Computed values

At the r²SCAN level, the (011) surface of Nb8Fe (space group Fmmm) (no spin) shows a surface energy of 2.51 J m-2.
At the r²SCAN+U level, triclinic Cu3MgO14V4 (space group P1) (remark: without scattering by spins) shows a BTE-calculated LTC along the a axis at 300 K using r2SCAN+U of 1.57 W/m·K, a lattice contribution to the thermal conductivity along b at 300 K (Peierls–Boltzmann equation, r2SCAN with a Hubbard U correction) of 1.53 W/m·K, a phonon thermal conductivity in the c direction at 300 K from the BTE with r2SCAN+U force constants of 1.85 W/m·K, a phonon thermal conductivity κ_ph in the direction where it is highest, from the Boltzmann equation with r2SCAN+U at 300 K of 1.93 W/m·K and a κ_l,avg (300 K, isotopically pure, BTE, r²SCAN+U) of 1.58 W/m·K.
At the r²SCAN level, the (11-20) surface of Zr9Mo4O3 (space group P63/mmc) shows a surface energy of 2.01 J m-2.
At the r²SCAN level, a (100) slab of A15 HgTi3 (space group Pm-3n) shows a surface energy of 1.92 J m-2.
According to r²SCAN, monoclinic Nb5Rh (space group C2/m) has a bulk elastic modulus of 195 GPa.
According to r²SCAN, rhombohedral Ga2SSc2 (space group R-3m) has a ΔH_f of -0.95 eV atom⁻¹.
At the r²SCAN level, NbSbO5 (space group C2/c) shows a volume of 12.2 Å3/atom.
According to G0W0 from r²SCAN (with r²SCAN's spin-orbit coupling added), orthorhombic SeSi (space group Cmc21) has a smallest direct bandgap in single-shot GW (G₀W₀) with spin–orbit effects of 1.45 eV and a calculated minimum direct gap minus fundamental gap from G0W0 with spin-orbit coupling of 0.09 eV.
At the r²SCAN+U level, cubic Ba2CoO6Re (space group Fm-3m) shows a site magnetic moment (max.) of 2.60 μB, a magnetisation μ_0M of 0.18 T and a FM stabilisation energy against the most favourable competing order of 31 meV per magnetic atom.
At the rev-vdW-DF2 level, orthorhombic Ba2NaO (space group Cmme) shows a ρ of 3.05 g/cm3, an E_hull (compound itself excluded from the hull) of -10 meV atom⁻¹ and a density of states at the Fermi level of 0.51 per eV per atom.
At the r²SCAN level, tetragonal IrNaP (space group P4/nmm) shows a ρ of 7.69 g/cm3, an E_hull (compound itself excluded from the hull) of 16 meV atom⁻¹ and a density of states at the Fermi level of 0.55 per eV per atom.
According to r²SCAN+rVV10, hexagonal AlSe (space group P63/mmc) has a volume of 25.0 Å3/atom.
According to r²SCANh, triclinic La2O9W2 has a calculated E_g (direct) of 4.34 eV, a ρ of 7.52 g/cm3 and an E_hull (compound itself excluded from the hull) of -25 meV atom⁻¹.
According to r²SCAN, CaPd2Al (space group P63/mmc) has a G-modulus of 33 GPa and a Young's modulus (Y) of 84 GPa.
According to HSE06, inverse spinel Cd2O4Sn (space group Imma) has a HSE06 BTE lattice thermal conductivity κ_L in the best-conducting direction at 300 K of 10.68 W/m·K.
At the HSE06 level, CdSnF6 (space group R-3) shows a 300 K lattice thermal conductivity (LTC) along a from the Peierls–Boltzmann equation using HSE06 of 1.12 W/m·K, a BTE-calculated LTC along the b axis at 300 K using HSE06 of 1.12 W/m·K, a c-axis lattice thermal conductivity at 300 K from the Boltzmann transport equation with HSE06 of 1.38 W/m·K, a HSE06 BTE mean free path Λ_50 at 50% thermal conductivity accumulation at 300 K of 4.2 nm, a mean lattice contribution to the thermal conductivity at 300 K with all elements monoisotopic (Boltzmann equation, HSE06) of 1.20 W/m·K and a four-phonon scattering rate normalized to the total rate for heat-carrying phonons at 300 K (BTE at the HSE06 level) of 43.1 %.
At the r²SCAN, for one domain at 0 K level, tetragonal Li2MnSe4Sn (space group I-4) shows an absolute value of the piezoelectric charge constant d_33 along the c axis of 0.0 pC/N.
According to r²SCAN, the (100) surface of Cs2CdSnTe4 (space group I-42m) has a surface energy of 0.18 J m-2.
In the lab, MgO6Ta2 (P42/mnm) shows a band gap of 4.28 eV (absorption edge in optical transmission). At the HSE06 level, trirutile-type MgO6Ta2 shows a calculated E_g (direct) of 4.50 eV, a ρ of 7.82 g/cm3 and an E_hull (compound itself excluded from the hull) of -37 meV atom⁻¹.
In the lab, AgAlTe2 (I-42d) shows a band gap of 2.27 eV. According to G0W0 from r²SCAN, tetragonal AgAlTe2 (space group I-42d) (start: r²SCAN) has a min. E_g^dir (G0W0, r2SCAN start) of 2.37 eV and a r2SCAN-based G0W0 direct–fundamental gap difference of 0.00 eV.
At the r²SCAN+U level, rhombohedral F6MnZn (space group R-3) shows a ρ of 4.16 g/cm3 and an E_hull (compound itself excluded from the hull) of -81 meV atom⁻¹.
According to r²SCAN, MnCoGa (space group P-3m1) has a magnetic moment per atom of 0.00 Bohr magnetons per atom.
At the HSE06 level, rhombohedral As4Ga4HgS (space group R3m) shows a calculated band-gap energy of 1.15 eV.
At the phonons alone in r²SCAN, at 300 K level, rock-salt CSc (space group Fm-3m) (spin-orbit: if heavy) shows a phonon contribution to the electrical resistivity at 300 K at the r2SCAN level, with any spin-orbit coupling (SOC) correction included of 11.18 μΩ·cm and an electron MFP at 300 K (r²SCAN, incl. SOC correction if any) of 5.9 nm.
According to DD-r²SCANH with spin-orbit coupling, orthorhombic In2STe2 (space group Imm2) has a calculated band-gap energy of 1.97 eV.
At the r²SCAN level, tetragonal CaHo2N4Zr (space group I4/mmm) shows a ρ of 7.82 g/cm3.
At the r²SCAN level, hexagonal HfMoN2 (space group P63/mmc) shows a volume of 10.9 Å3/atom.
At the Boltzmann equation in r²SCAN+rVV10 level, tetragonal ordered MgTe0.75Se0.25 (space group P-4m2) shows a wave-like tunneling fraction of the lattice thermal conductivity at 300 K from the Boltzmann transport equation with r2SCAN of 1.00 %, a r2SCAN Boltzmann-transport lattice thermal conductivity anisotropy (highest/lowest direction) at 300 K of 1.24, a lattice contribution to the thermal conductivity along the least conducting axis at 300 K, calculated by solving the BTE with the r²SCAN functional of 8.70 W/m·K, a mean relative spectral width of the phonon modes at 300 K from Boltzmann transport theory at the r²SCAN level of 0.80 % and an isotropic average of the lattice thermal conductivity tensor at 300 K (Boltzmann transport, r2SCAN meta-GGA) of 10.09 W/m·K.
At the r²SCAN+U level, hexagonal CsO12Se2V3 (space group P63) shows a ρ of 4.09 g/cm3 and an E_hull (compound itself excluded from the hull) of -25 meV atom⁻¹.
At the perturbation theory (r²SCAN) level, monoclinic BaS4Sn3 (space group Pm) shows an ε_inf specified in the AMSET settings of 9.7.
At the PBEsol level, orthorhombic BCV2 (space group Cmcm) shows a bulk elastic modulus of 287 GPa.
At the r²SCAN, with independent particles level, La5CS4 (space group C2/m) shows a thin-film extinction coefficient (k) at λ = 365 nm of 0.73 and a refractive index n of the film at 365 nm of 2.25.